Calculated properties

## SrLaPt2Sb2 (P-3m1)
r²SCAN+rVV10 results
volume: 26 Å³/atom

## TaIr2B4 (Immm)
r²SCAN results
volume: 10 Å³/atom

## SrPtTe (I41md)
GGA-PBEsol results
volume: 26 Å³/atom

## Sn8Cu2AuAg (I4/mmm)
GGA-PBEsol results
volume: 23 Å³/atom

## Mn4CaSrP4 (Cmmm)
GGA-PBEsol results
volume: 16 Å³/atom

## Al6N2P3As (P3m1)
vdW-DF2 results
volume: 18 Å³/atom

## Al3Cu2PtIr2 (Cmm2)
PET-MAD-S 1.6 (machine-learned potential) results
volume: 14 Å³/atom

## L12 Pt3Fe (Pm-3m)
GGA-PBEsol results
remark: not the ground state
volume: 14 Å³/atom
expt.: volume = 14.42 Å³/atom (diffraction)

## Ga5N2P2As (R3m)
DFT-LDA results
volume: 17 Å³/atom

## ZnPtSrSi2 (F222)
HSE results
volume: 18 Å³/atom

## Hf3Te2Se (R32)
HSE results
volume: 22 Å³/atom

## InGeTe3 (P-31m)
r²SCAN+D3(BJ) results
volume: 32 Å³/atom

## AgTiF6 (P-1), under biaxial strain of +1.5% in the (001) plane
HSE results
volume: 16 Å³/atom
expt.: unstrained AgTiF6 (P-1): volume = 14.10 Å³/atom (diffraction)

## Ir3CoSb4Te4 (R3)
vdW-DF3-opt1 results
volume: 22 Å³/atom

## HfTaV2Ge2 (P4mm)
MACE-MPA-0 (machine-learned potential) results
volume: 16 Å³/atom

## Zn3Mg3S2Te3Se (Cm), -2% strain applied along the [010] axis
PET-OMat-S (machine-learned potential) results
volume: 27 Å³/atom

## PdBaO3 (C2/m)
r²SCAN-L results
volume: 15 Å³/atom

## WTi2Si6 (C222)
r²SCAN results
volume: 14 Å³/atom

## GeSi5 (P3m1)
GGA-PBEsol results
volume: 20 Å³/atom

## WRu2Si (P4/mmm)
PET-MAD-S 1.6 (machine-learned potential) results
volume: 13 Å³/atom

## AlPd2TiSr (I-4m2)
LAK results
volume: 21 Å³/atom

## ZnHgSe2 (P3m1)
PBE0 results
volume: 26 Å³/atom

## Ir2GaAl (P4/mmm)
r²SCAN+rVV10 results
volume: 14 Å³/atom

## Ag6As2O6SeS (R3)
MACE-MPA-0 (machine-learned potential) results
volume: 19 Å³/atom